DFT results

Formula; Symmetry; Method; Calculated bandgap energy [eV]; measured
K4ZnBeO4; I222, No. 23; DD-r2SCANH with spin-orbit coupling; 6.13; -
PbSnO4; P2/c; HSE06; 1.48; -
NiInSb; R-3m, No. 166; r²SCAN; 0.00; -
Cd2SbO2(PO4); Cmc2_1, No. 36; HSE06; 3.85; -
Au3InBi; Pm, No. 6; r2SCAN+rVV10; 0.00; -
Hf2N2Po; P-3m1, No. 164; HSE06; 0.00; -
CsPtSb; P63/mmc; PBE; 0.00; -
Y2RuGe; Fm-3m, No. 225; r²SCAN; 0.00; -
Nb3Cl7; I4/m, No. 87; r2SCAN+rVV10; 0.93; -
1T'''-MoS2; P31m; HSE06; 0.98; -
Ca3Ti2O7; Cmc2_1, No. 36; r²SCAN; 2.90; band gap = 3.94 eV (single crystal, 300 K, optical absorption)
beryllium telluride (BeTe); P6_3mc, No. 186; r2SCAN+rVV10; 2.49; BeTe (zinc blende, F-43m): band gap = 2.8 eV (300 K, indirect, optical reflection)
Cs2LiYF6; Fm-3m, No. 225; HSE06; 9.65; -
Ba2CuO2I; R-3m, No. 166; HSE06; 3.70; -
sodium pentafluoroantimonate(III) (Na2SbF5); P1, No. 1; DD-r2SCANH with spin-orbit coupling; 8.18; -
RuRh2Ge2; P3m1, No. 156; r²SCAN; 0.00; -
Pb(HF)(AsF6)2; P21/c; HSE06; 7.29; -
CsAs4O6I; P6/mmm; HSE06; 3.53; -
Bi2ZnO6; P-31m, No. 162; HSE06; 1.14; Bi2ZnO6 (trirutile, P42/mnm): band gap = 1.53 eV
SrPt2Si2; P4/nmm, No. 129; r²SCAN; 0.00; -
copper(I) telluride (Cu2Te); P-3m1, No. 164; r²SCAN; 0.00; Cu2Te (phase not stated): optical gap = 1.04 eV (approximate, optical)
ZnInIO6; P-31c, No. 163; HSE06; 2.72; -
Li7Mg4Rh11Ga22; C2/m, No. 12; BEEF-vdW; 0.00; -
zirconium germanate (ZrGeO4); I4_1/a, No. 88; HSE06; 5.78; -